Simulation summary

Formula  Space group  Case  Theory  Remark  Result  experiment
As3SeCl  P31m  -  r2SCAN+rVV10  -  ρ_calc 4.12 g/cm³; E_compound − E_competing phases 28 meV atom⁻¹; atomisation energy per atom 2.90 eV per atom  -
PtIBr  P21/c  -  r2SCAN+D4  -  ρ_calc 7.30 g/cm³; E_compound − E_competing phases 4 meV atom⁻¹  -
layered perovskite TiLaKO4  -  -  r²SCAN  -  atomic volume 14.2 Å^3/atom  volume 14.20 Å³/atom (298 K, diffraction)
InZnI4Br  R3  -  r2SCAN+U+rVV10  -  ρ_calc 3.93 g/cm³  -
orthorhombic NiPrO3  -  -  PBE  4f moments left out  net magnetic moment μ 0.14 μB per atom  -
Co2Y3Si3  Cmcm  NSP calculation  r²SCAN  -  atomic volume 18.1 Å^3/atom  -
InSc2KSe4  C2/m  -  HSE06  -  calculated band-gap energy 1.59 eV  -
CrBaF4  I4/mcm  -  r2SCAN+U  -  ρ_calc 4.34 g/cm³; E_compound − E_competing phases 50 meV atom⁻¹  -
UY2N3  Immm  -  r²SCAN  -  ρ_calc 8.64 g/cm³; E_compound − E_competing phases 13 meV atom⁻¹; atomisation energy per atom 6.50 eV per atom; total DOS at the Fermi energy 0.32 per eV per atom  -
Tc2CoCdO6  Pmc21  -  r2SCAN+U  -  maximum on-site magnetic moment 2.62 Bohr magnetons; Js 0.00 T; min(E_non-FM) − EFM -138 meV per magnetic atom  -
CoWSi  Pnma  NSP calculation  r²SCAN  -  formation energy -0.30 eV per atom  -
TcCl2F2  I-42m  -  r²SCAN  -  net magnetic moment μ 0.00 μB per atom  -
C6N2S2Cl8  P-1  -  r2SCAN+D4  -  calculated minimum direct energy gap 3.12 eV  -
InNaCs2H6  Fm-3m  -  r2SCANh  -  calculated minimum direct energy gap 2.76 eV; ρ_calc 3.94 g/cm³; E_compound − E_competing phases 4 meV atom⁻¹  -
Mn2BeCs2Se4  P42/mcm  -  r2SCAN+rVV10  -  ρ_calc 4.64 g/cm³; atomisation energy per atom 3.75 eV per atom  -
copper aluminum sulfide  P3m1  -  r²SCAN  -  ρ_calc 3.91 g/cm³; E_compound − E_competing phases 138 meV atom⁻¹; atomisation energy per atom 4.18 eV per atom  CuAlS2 (chalcopyrite, I-42d): density 3.47 g/cm³